L12 AgCu3 (space group Pm-3m), (111) surface, 4.3 Å film by rev-vdW-DF2 → calculated electronic band gap 0.00 eV
Ir<sub>6</sub>CoNi (space group C2/m), neutral antisite Co on the Ir sublattice (next to 1 Co, 8 Ir and 3 Ni), 32-atom cell by DFT-PBEsol → average nearest-neighbor outward relaxation at the defect site -0.026 angstrom, largest atomic shift in the host crystal 0.036 angstrom
La<sub>4</sub>SbSe<sub>2</sub>S (space group Imma) by DFT-HSE06 → density of states N(E) averaged over approximately E<sub>F</sub> ± 0.4 eV 0.398 states/eV per atom
SrRuO3 (space group Imma) by DFT (LDA) → net magnetic moment μ 0.24 μ_B/atom [observed: SrRuO3 (orthorhombic perovskite, Pnma): saturation moment per atom = 0.32 μB (single crystal, magnetization)]